Calculated properties

r2SCAN meta-GGA predicts that trigonal ordered Ge₀.₂₅Si₀.₇₅ (No. 156) (under biaxial strain of -1.2% in the (0001) plane) has a calculated smallest valence-to-conduction band gap at the same k-point of 1.198 eV. HSE06 hybrid DFT gives Cd3Zn3S2Te4 (P3m1) (+3.38% shear strain between [1-100] and [0001]) a calculated smallest valence-to-conduction band gap at the same k-point of 0.912 eV, a strain energy of 1.633 meV/atom and a shear stress of 0.536 GPa. HSE06 hybrid DFT gives monoclinic Pb₃Sn₃Se₂Te₄ (No. 12) (under biaxial strain of +1.5% in the (010) plane) a calculated smallest valence-to-conduction band gap at the same k-point of 0.543 eV. LDA (VWN) predicts that trigonal Al₃PAs₂ (No. 156) (under an applied pressure of 3 GPa) has a calculated smallest valence-to-conduction band gap at the same k-point of 2.240 eV. evGW@r2SCAN gives K2SnCl2I4 (C2/m) a calculated smallest valence-to-conduction band gap at the same k-point of 3.146 eV. HSE06 hybrid DFT predicts that LiSb3O4Br2 (Amm2) (on the lattice of LiSb3O4Cl2) has a calculated smallest valence-to-conduction band gap at the same k-point of 3.503 eV. r2SCAN+D3(BJ) gives Ga4Te3Se (P3m1) (at 1.5 GPa) a calculated smallest valence-to-conduction band gap at the same k-point of 0.695 eV. DD-r2SCANH predicts that tetragonal NaLi₂BrI₂ (No. 139) has a calculated smallest valence-to-conduction band gap at the same k-point of 6.495 eV. DD-RSH-CAM gives orthorhombic Ca₃MgO₄ (No. 65) (under uniaxial strain of -1.6% in the [001] direction) a calculated smallest valence-to-conduction band gap at the same k-point of 7.384 eV. evGW@r2SCAN predicts that BaSbO3 (R-3) has a calculated smallest valence-to-conduction band gap at the same k-point of 3.174 eV. Experiment gives BaSbO3 (breathing-distorted cubic perovskite, Fm-3m) a smallest direct gap of 2.54 eV (powder, 300 K, diffuse reflectance spectroscopy). rSCAN gives GaAlB2As4 (Amm2) a calculated smallest valence-to-conduction band gap at the same k-point of 0.934 eV. DD-RSH-CAM predicts that YGe2NbO8 (I-4m2) has a calculated smallest valence-to-conduction band gap at the same k-point of 6.101 eV. r2SCAN+D3(BJ) gives cubic Cs₃TeO₄Cl (No. 215) a calculated smallest valence-to-conduction band gap at the same k-point of 3.824 eV. LDA (VWN) gives GeBi2Se4 (R-3m) (at 1.5 GPa) a calculated smallest valence-to-conduction band gap at the same k-point of 0.214 eV. AM05 predicts that trigonal BaPtTeO₆ (No. 149) has a calculated smallest valence-to-conduction band gap at the same k-point of 2.173 eV. HSE06 hybrid DFT predicts that rhombohedral In₃GaAs₃Sb (No. 160) has a calculated smallest valence-to-conduction band gap at the same k-point of 0.341 eV. HSE06 hybrid DFT predicts that Sr2H2BrI (P4mm) has a calculated smallest valence-to-conduction band gap at the same k-point of 4.689 eV, a hole effective mass (harmonic mean over directions) of 0.670 mₑ, a G_VRH of 13.42 GPa, a polycrystalline Young's modulus (Hill) of 32.54 GPa, a stiffness matrix element C11 of 63.71 GPa and a stiffness matrix element C12 of 13.40 GPa. HISS predicts that Cd2SnSiAs4 (I-4) has a calculated smallest valence-to-conduction band gap at the same k-point of 1.302 eV and a hole effective mass (harmonic mean over directions) of 0.189 mₑ. DD-RSH-CAM gives monoclinic BaTeF₆ (No. 12) a calculated smallest valence-to-conduction band gap at the same k-point of 8.673 eV. vdW-DF2 gives rhombohedral KNbO3 (R3m) (+0.5% uniaxial strain along [1-100]) (remark: doubtful: the cells may differ in a second way, such as a distortion that only some of them made, so their differences needn't come from the stated change) a calculated smallest valence-to-conduction band gap at the same k-point of 3.233 eV. revPBE0 gives rhombohedral LiIrSe₂ (No. 166) (under biaxial strain of +1.5% in the (112̄0) plane) a calculated smallest valence-to-conduction band gap at the same k-point of 2.576 eV. GGA-PBEsol gives rhombohedral Ba₃Sc₄O₉ (No. 146) (lattice fixed to that of Ba₃Y₄O₉) a calculated smallest valence-to-conduction band gap at the same k-point of 3.366 eV. r2SCAN meta-GGA predicts that hexagonal K₄Na₂AsBi (No. 187) has a calculated smallest valence-to-conduction band gap at the same k-point of 0.380 eV. GGA-PBEsol gives rhombohedral ordered Ba₀.₅Ca₀.₅Te (No. 160) a calculated smallest valence-to-conduction band gap at the same k-point of 1.909 eV.